DFT results

| compound | space group | system | theory | remark | result | expt. |
|---|---|---|---|---|---|---|
| C10H4F3NO2S | P21/c | at 4 GPa | LDA | - | electron effective mass 6.22 m0 | - |
| orthorhombic Au2ZnSiSe4 | Pmn21 | -3% uniaxial deformation along [001], cell otherwise fixed | PBEsol | - | electron effective mass 0.21 m0 | - |
| AgInVF6 | F-43m | - | PET-OMat-S (machine-learned potential) | - | V/N 18.2 Å³ per atom | - |
| tetragonal Co2NiGa | P4/mmm | ↑↑ spin arrangement | LDA | - | density of states within about 0.4 eV of the Fermi energy 1.332 states/eV per atom; spin polarization near E_F -52.50 %; largest single-site spin moment (m_max) 1.212 μB | - |
| monoclinic Mn2Co2Ni5 | C2/m | - | MEAM (force field) | - | G_H 74.63 GPa; Young's modulus (Voigt–Reuss–Hill average) 197.1 GPa; Hill-averaged Poisson ratio 0.321; longitudinal wave speed c_L in a polycrystal 5.743 km s⁻¹; polycrystalline transverse sound velocity 2.952 km s⁻¹; elastic Debye temperature θ_D 439.5 K | - |
| cubic Y3Tl | Pm-3m | -0.75% equibiaxial strain in (111) | SevenNet-0 (machine-learned potential) | - | strain energy per atom 0.479 meV/atom; average in-plane normal stress (+ tensile, − compressive) -0.353 GPa | - |
| monoclinic C4H2N4S4 | C2/c | at 1.5 GPa | rVV10 | doubtful: two programs disagree under rVV10 | electron effective mass 2.36 m0 | - |
| tetragonal BeFe2Si | P4/mmm | - | PBEsol | - | density of states within about 0.2 eV of the Fermi energy 0.873 states/eV per atom; ⟨v_F⟩ 3.289 10⁵ m/s; spin polarization near E_F -51.13 %; largest single-site spin moment (m_max) 0.607 μB; Hill-averaged Poisson ratio 0.260; longitudinal wave speed c_L in a polycrystal 7.944 km s⁻¹ | - |
| triclinic Pd2CoNiSb8 | P-1 | - | HSE06 | - | computed band gap 0.00 eV | - |
| orthorhombic CrAg2 | Cmcm | - | PBEsol | not the ground state | net magnetic moment μ 1.35 Bohr magnetons per atom | - |
| rhombohedral InGa3Al3As7 | R3m | -2.25% equibiaxial strain in (0001) | MS1 | - | computed band gap 0.71 eV | - |
| orthorhombic Fe3Pd5 | Cmmm | FM | LDA | - | density of states within about 0.4 eV of the Fermi energy 0.988 states/eV per atom; spin polarization near E_F -59.80 %; largest single-site spin moment (m_max) 3.001 μB | - |
| monoclinic LuLiSSe | C2/m | - | PET-OMat-S+D3(BJ) (machine-learned potential) | - | ΔH_f -1.82 eV atom⁻¹ | - |
| TiNb11 | Cmmm | -3% uniaxial strain along [100] | PBEsol | - | V/N 17.4 Å³ per atom | - |
| orthorhombic C2H2N2S2 | Pbca | at 3 GPa | r²SCAN+D3(BJ)-ATM | - | V/N 12.0 Å³ per atom | C2H2N2S2 (Pbca) at ambient pressure: volume = 14.53 Å³/atom (296 K, diffraction) |
| orthorhombic PbCuPt2O6 | Cmmm | - | PBEsol | - | net magnetic moment μ 0.05 Bohr magnetons per atom | - |